Formula  Symmetry  Case  observed  Functional  Remark  VBM depth below vacuum [eV]
ferroelectric orthorhombic ZrO2  -  (100) facet, 5.3 Å film  -  PBE  -  7.28
BN  -  slab cut parallel to the (110) plane, about 9 Å thick  -  PBEsol  -  6.70
GaAl4P5  I-4  (100) surface, 4.4 Å film  -  r²SCAN  -  5.98
Mg3O2Se  P-3m1, No. 164  (11-20) facet, 5.0 Å film  -  PBE  -  4.33
ordered InSe0.5S0.5  Pmn21, No. 31  (100) facet, 8.2 Å film  -  r²SCAN  -  5.98
ordered Ga0.8Al0.2Sb  Imm2, No. 44  (100) facet, 6.5 Å film  -  HSE06  -  5.07
ordered Sn0.25Si0.25Ge0.5  R3m, No. 160  (11-20) facet, 8.2 Å film, hydrogen-capped  -  PBE+D3  -  4.55
ordered Mg0.5Zn0.5Se  -  slab cut parallel to the (11-20) plane, about 8 Å thick, with O for the outermost Se  -  PBE  -  5.70
GaAl2Sb2As  Imm2  (100) surface, 4.3 Å film  -  PBE+D3  -  5.04
tetradymite (Bi2Te2S)  R-3m, No. 166  two-dimensional crystal, 2 layers  -  LDA  -  5.32
zinc-blende GaP  F-43m  (110) surface, 9.6 Å film  ionisation energy 6.01 eV ((110) face)  PBEsol  -  5.33
ordered BiBr0.5I2.5  -  two-dimensional crystal  -  MS2  doubtful  6.73
Sb2Se2Te  R3m, No. 160  two-dimensional crystal, 2 layers  -  HSE06  doubtful  5.64
B2AlP2As  P3m1, No. 156  (11-20) facet, 3.5 Å film  -  HSE06  -  6.05
AlOCl  Pmmn, No. 59  two-dimensional crystal, 3 layers  -  HSE06@PBE  -  8.89
InTe  P63/mmc, No. 194  two-dimensional crystal, 3 layers  -  PBE+D3(BJ)  -  4.89
GeO2  -  slab cut parallel to the (001) plane, about 9 Å thick  -  rev-vdW-DF2  -  7.25
4H-SiC  P63mc  (10-10) surface, 8.0 Å film, hydrogen-capped  -  PBE+D3(BJ)  -  5.03
Y4SeSTe4  Imm2, No. 44  (100) facet, 4.4 Å film  -  r²SCAN  -  5.03
c-Si  -  (110) facet, 3.8 Å film, hydrogen-capped  -  HSE06  -  5.55
Sc2AlN3  C2/m, No. 12  (100) facet, 13.8 Å film  -  LDA  -  4.34
In2GaAs3  P3m1, No. 156  (11-20) facet, 8.4 Å film  -  LDA  -  5.13
B2NP  R3m, No. 160  (11-20) facet, 8.7 Å film  -  PBEsol  -  4.82
Pb3Sn2S5  C2/m, No. 12  (010) facet, 11.7 Å film  -  SCAN  -  4.51